Computed values

LaC₆N₉ [Cmcm]; r2SCAN (remark: without LO-TO splitting); maximum zone-center phonon frequency (no LO-TO splitting) 2317 cm-1
matsubaraite (Sr₄Ti₅Si₄O₂₂) [C2/m]; r2SCAN (remark: without LO-TO splitting); maximum zone-center phonon frequency (no LO-TO splitting) 1107 cm-1
SrAg₂RhF₈ [P2/m]; r2SCAN (remark: without LO-TO splitting); maximum zone-center phonon frequency (no LO-TO splitting) 524 cm-1
Na4Al3Ge3O12I [P-43n]; r2SCAN (remark: without LO-TO splitting); maximum zone-center phonon frequency (no LO-TO splitting) 965 cm-1
Tl₂Pt₂O₇ pyrochlore; r2SCAN (remark: without LO-TO splitting); maximum zone-center phonon frequency (no LO-TO splitting) 719 cm-1
Ba3MgIr2O9 [P-3m1]; r2SCAN (remark: without LO-TO splitting); maximum zone-center phonon frequency (no LO-TO splitting) 736 cm-1
Ti₃O [P312]; r2SCAN (remark: without LO-TO splitting); maximum zone-center phonon frequency (no LO-TO splitting) 493 cm-1
CrOF₃ [P4₁]; r2SCAN+U (remark: without LO-TO splitting); maximum zone-center phonon frequency (no LO-TO splitting) 1088 cm-1
Bi₂Te₂Se [P2₁/m]; r2SCAN+rVV10 (remark: without LO-TO splitting); maximum zone-center phonon frequency (no LO-TO splitting) 163 cm-1 [observed: Bi2Te2Se (R-3m): highest zone-centre phonon = 155 cm⁻¹ (at 10 K, by Raman scattering, on a single crystal)]
Sc₂O₂S [P6₃/mmc]; r2SCAN (remark: without LO-TO splitting); maximum zone-center phonon frequency (no LO-TO splitting) 624 cm-1
huntite-type LaFe₃(BO₃)₄; r2SCAN+U (remark: without LO-TO splitting); maximum zone-center phonon frequency (no LO-TO splitting) 1307 cm-1
cinnabar-type HgTe; r2SCAN+rVV10 (remark: without LO-TO splitting); maximum zone-center phonon frequency (no LO-TO splitting) 172 cm-1 [observed: HgTe (zinc blende, F-43m): highest zone-centre phonon = 116 cm⁻¹ (film, 1.5 K, resonant Raman scattering)]
ordered LiNbSe₀.₅S₁.₅ [P3m1]; r2SCAN (remark: without LO-TO splitting); maximum zone-center phonon frequency (no LO-TO splitting) 447 cm-1
KAuF₄ [I4/mcm]; r2SCAN (remark: without LO-TO splitting); maximum zone-center phonon frequency (no LO-TO splitting) 585 cm-1
SrCo₂Al₉ [P6/mmm]; r2SCAN (remark: without LO-TO splitting); maximum zone-center phonon frequency (no LO-TO splitting) 473 cm-1
HgZn₂O₃ [Fdd2]; r2SCAN (remark: without LO-TO splitting); maximum zone-center phonon frequency (no LO-TO splitting) 545 cm-1
PdO₂ [P3̄m1]; r2SCAN+rVV10 (remark: without LO-TO splitting); maximum zone-center phonon frequency (no LO-TO splitting) 594 cm-1
Ba₂Cr₂Ti₄O₁₃ [C2/m]; r2SCAN+U (remark: without LO-TO splitting); maximum zone-center phonon frequency (no LO-TO splitting) 872 cm-1
Y₂MoO₅ [Pnma]; r2SCAN+U (remark: without LO-TO splitting); maximum zone-center phonon frequency (no LO-TO splitting) 661 cm-1
Ba₂Cu₂ThS₅ [C2/m]; r2SCAN (remark: without LO-TO splitting); maximum zone-center phonon frequency (no LO-TO splitting) 333 cm-1
YPd₂Si₂ [I4/mmm]; r2SCAN (remark: without LO-TO splitting); maximum zone-center phonon frequency (no LO-TO splitting) 438 cm-1
AgCuAl₂Te₄ [I4̄]; r2SCAN+rVV10 (remark: without LO-TO splitting); maximum zone-center phonon frequency (no LO-TO splitting) 325 cm-1
La₁₃Gd₃O₂₄ [C2]; r2SCAN (remark: without LO-TO splitting); maximum zone-center phonon frequency (no LO-TO splitting) 529 cm-1
CoFeO(PO₄) [Pnma]; r2SCAN+U (remark: without LO-TO splitting); maximum zone-center phonon frequency (no LO-TO splitting) 1120 cm-1
V2O3F [Imma]; r2SCAN+U (remark: without LO-TO splitting); maximum zone-center phonon frequency (no LO-TO splitting) 726 cm-1
Ba3InAs3 [Pnma]; r2SCAN+rVV10 (remark: without LO-TO splitting); maximum zone-center phonon frequency (no LO-TO splitting) 204 cm-1
ZnNiCr₄S₈ [F4̄3m]; r2SCAN (remark: without LO-TO splitting); maximum zone-center phonon frequency (no LO-TO splitting) 390 cm-1
AgCrTiS₄ [Cm]; r2SCAN (remark: without LO-TO splitting); maximum zone-center phonon frequency (no LO-TO splitting) 374 cm-1
MgAu₂O₄ [I4₁/a]; r2SCAN (remark: has imaginary modes; without LO-TO splitting); maximum zone-center phonon frequency (no LO-TO splitting) 626 cm-1
Li₂TaO₃ [Fddd]; r2SCAN (remark: without LO-TO splitting); maximum zone-center phonon frequency (no LO-TO splitting) 702 cm-1
CaBiO₃ [R3]; r2SCAN (remark: without LO-TO splitting); maximum zone-center phonon frequency (no LO-TO splitting) 590 cm-1
1T-VSe₂; r2SCAN+rVV10 (remark: has imaginary modes; without LO-TO splitting); maximum zone-center phonon frequency (no LO-TO splitting) 315 cm-1